[DFT (PBEsol)] tetragonal Ba1 La1 O6 Ti2 (#123): lowest optical phonon frequency at Γ (imaginary shown as negative) = 61.90 1/cm
[PET-OMat-S (machine-learned potential)] tetragonal Co1 Cu1 Ni2 (#123) (remark: doubtful: the cell and its end members may not have kept one structure): energy relative to the composition-weighted average of Ni₃Co and Cu₃Co in their Pm3̄m forms = 26.00 meV atom⁻¹
[r²SCAN+D3(BJ)] HfN2O6F2 (P-3m1): heat of formation = -1.0 eV/atom
[r²SCAN+D3(BJ)] rhombohedral As1 B3 P4 Sb2 (#160): calculated band-gap energy = 0.0 eV
[PET-OMAD-S (machine-learned potential)] triclinic Hf1 Nb4 Ta4 V1 (#2): transverse wave speed cT in a polycrystalline solid = 1.466 km/s, ΘD (elastic) = 190.8 K
[GW (G0W0@HSE06)] trigonal Cl6 Cs1 Ge1 Tl1 (#149): calculated band-gap energy = 3.9 eV
[DFT-LDA] hexagonal Ba2 Ge1 Sn1 Zn2 (#187): N(E) within ~0.2 eV of EF = 0.295 states/eV per atom
[PET-MAD-S 1.6 (machine-learned potential)] trigonal C5 Hf1 Si2 W2 (#156): Voigt–Reuss–Hill shear modulus = 79.63 GPa, E_VRH = 211.6 GPa, elastic stiffness c11 = 306.5 GPa, elastic stiffness c12 = 119.0 GPa, elastic stiffness c13 = 157.0 GPa, elastic stiffness c33 = 398.7 GPa
[HSE06 hybrid DFT] tetragonal Ag1 As1 Na2 O4 (#82): calculated band-gap energy = 2.7 eV
[DFT (PBEsol)] monoclinic Br3 Cl2 In2 Tl3 (#8) (remark: doubtful): hole eff. mass (directional harmonic avg.) = 0.345 m0
[HSE06 hybrid DFT] tetragonal Al1 Zn1 (#141) (remark: doubtful: it includes the strain energy of another functional's geometry): heat of formation = 0.1 eV/atom
[HSE06 hybrid DFT] monoclinic C3 Cd2 N6 Zn1 (#12), at a pressure of 16 GPa (remark: without LO-TO splitting): highest phonon wavenumber at q = 0 (without LO–TO splitting) = 2172 1/cm
[r2SCAN meta-GGA] Ti4CuGaC2 (P-6m2): mean atomic volume = 13 A^3/atom
[DFT-LDA] monoclinic In2 Te1 (#12) (remark: doubtful): calculated band-gap energy = 0.0 eV
[TASK] monoclinic Ag2 Hg1 Se2 Si1 Te2 (#7): CBM effective mass = 0.14 m0
[r2SCAN meta-GGA] Nb6Pt3CuNi2 (C2/m): lowest optical phonon frequency at Γ (imaginary shown as negative) = 86.25 1/cm
[r²SCAN+rVV10] Sc4As3S (Cmmm): N(E) within ~0.2 eV of EF = 0.228 states/eV per atom
[DFT (PBEsol)] tetragonal Ge1 Ni2 Pd2 Si1 (#99): mean atomic volume = 13 A^3/atom
[GAM] tetragonal Al3 Ni2 Pt1 (#123): mean atomic volume = 13 A^3/atom
[r²SCAN+SOC] cubic Mo1 Nb6 Sn1 (#200): heat of formation = -0.1 eV/atom
[PET-MAD-S 1.6 (machine-learned potential)] tetragonal Ga2 P1 Sb1 (#122): orientation-averaged phonon thermal conductivity at 300 K = 25.45 W/m·K, lattice thermal conductivity perpendicular to the c axis at 300 K = 26.63 W/m·K, κL,c(300 K) = 23.11 W/m·K, Tr(κL)/3 at 300 K with zero isotopic mass variance = 26.41 W/m·K
[rMS-RPBEl] trigonal Cd2 Se1 Te1 (#156): heat of formation = -0.5 eV/atom
[r2SCAN meta-GGA] wakefieldite (yttrium orthovanadate): ε(0) = 11 [experiment: static permittivity 9.9 (polycrystal, microwave dielectric measurement)]
[PET-MAD-S 1.6 (machine-learned potential)] tetragonal F4 H2 K2 Mg1 Zn1 (#139): incompressibility = 48 GPa